Mo2SbS2 (P21/m): calculated and measured properties

### Volume
| source | value | notes |
|---|---|---|
| DFT (PBE) | 19.32 Å³/atom | calculated |
| CHGNet 0.3.0 (machine-learned potential) | 19.25 Å³/atom | calculated |
| r2SCAN+rVV10 | 18.88 Å³/atom | calculated |
| MACE-MPA-0 (machine-learned potential) | 19.25 Å³/atom | calculated |
| PET-OMAD-S (machine-learned potential) | 18.38 Å³/atom | calculated |
| DFT (PBEsol) | 18.43 Å³/atom | calculated |
| r2SCAN meta-GGA | 19.2 Å³/atom | calculated |
| measured | 18.68 Å³/atom | diffraction |